Computed values

- SnGeSe2 [R-3m]: PET-MAD-S 1.6 (machine-learned potential) lowest optical phonon at the zone centre (negative if imaginary) -77.10 cm⁻¹
- ThGeO4 [I41/a], +1.5% biaxial strain in the (001) plane, other dimensions held: DFT-PBEsol lowest optical phonon at the zone centre (negative if imaginary) 108.7 cm⁻¹, mean electronic relative permittivity 4.523, long-wavelength refractive index (mean over directions) 2.127, birefringence (extraordinary less ordinary index) -0.010 [experiment: unstrained ThGeO4 (I41/amd): refractive index 1.954 (at 589 nm, along c, polarizing microscope)]
- orthorhombic CsGaOSe [Pmm2, #25]: MACE-MPA-0 (machine-learned potential) lowest optical phonon at the zone centre (negative if imaginary) 31.14 cm⁻¹
- tetragonal ScPO4 [I-4, #82], +2.4% biaxial strain in the (001) plane, other dimensions held: DFT-PBE lowest optical phonon at the zone centre (negative if imaginary) 108.5 cm⁻¹
- α-NiS [P63/mmc], -1.2% biaxial strain in the (0001) plane: DFT-PBEsol lowest optical phonon at the zone centre (negative if imaginary) 112.2 cm⁻¹
- orthorhombic SnO [Pmn2_1, #31], -1% uniaxial strain along [001]: PBEsol+D3(BJ) (remark: doubtful: it relaxed to a cell whose proportions differ from the given one's by over 8%) lowest optical phonon at the zone centre (negative if imaginary) 81.42 cm⁻¹
- orthorhombic FeCoPtNi [Pmmm, #47]: DFT-PBE lowest optical phonon at the zone centre (negative if imaginary) 128.2 cm⁻¹
- rhombohedral Ti6VC2N5 [R3m, #160]: PET-OMat-S (machine-learned potential) lowest optical phonon at the zone centre (negative if imaginary) 100.9 cm⁻¹
- monoclinic RuCoSn2 [P2_1, #4]: SevenNet-0 (machine-learned potential) lowest optical phonon at the zone centre (negative if imaginary) 40.82 cm⁻¹
- tetragonal ZrHfO4 [P4/mmm, #123], at 10 GPa: DFT-PBEsol lowest optical phonon at the zone centre (negative if imaginary) -186.1 cm⁻¹
- cubic AgPO3 [Fd-3m, #227]: DFT-r2SCAN lowest optical phonon at the zone centre (negative if imaginary) -64.68 cm⁻¹
- orthorhombic PdSeS [Pca2_1, #29]: rVV10 lowest optical phonon at the zone centre (negative if imaginary) 27.13 cm⁻¹
- CsAsCl4 [Cmmm]: PET-OMAD-S (machine-learned potential) lowest optical phonon at the zone centre (negative if imaginary) -144.7 cm⁻¹
- monoclinic WMoO6 [P2_1, #4]: PET-MAD-S 1.6 (machine-learned potential) lowest optical phonon at the zone centre (negative if imaginary) 71.18 cm⁻¹
- orthorhombic SnSi3C4 [Amm2, #38], +1.6% uniaxial strain along [100], other dimensions held: GFN1-xTB (tight binding) lowest optical phonon at the zone centre (negative if imaginary) 138.4 cm⁻¹
- ZrS2 [Fm-3m]: DFT-PBEsol lowest optical phonon at the zone centre (negative if imaginary) 156.1 cm⁻¹
- tetragonal LaTiO2S [P4/mmm, #123]: DFT-PBE lowest optical phonon at the zone centre (negative if imaginary) -127.8 cm⁻¹
- tetragonal Li2SrGa2 [I4/mmm, #139]: DFT-PBE lowest optical phonon at the zone centre (negative if imaginary) 67.69 cm⁻¹
- Cu2NiAl [F-43m]: PET-OMat-S (machine-learned potential) lowest optical phonon at the zone centre (negative if imaginary) 167.2 cm⁻¹
- orthorhombic CdHgZnS3 [Imm2, #44]: DFT-PBEsol lowest optical phonon at the zone centre (negative if imaginary) 30.36 cm⁻¹
- In2Te2S [R-3m]: PBE+D3(BJ) lowest optical phonon at the zone centre (negative if imaginary) -92.36 cm⁻¹
- triclinic AsNbO4 [P-1, #2]: MACE-MPA-0+D3(BJ) (machine-learned potential) lowest optical phonon at the zone centre (negative if imaginary) 62.78 cm⁻¹
- orthorhombic TiW [Cmmm, #65]: DFT-PBEsol lowest optical phonon at the zone centre (negative if imaginary) 152.5 cm⁻¹
- hexagonal TiMoN2 [P6_3/mmc, #194], at 12 GPa: SevenNet-l3i5 (machine-learned potential) lowest optical phonon at the zone centre (negative if imaginary) 54.84 cm⁻¹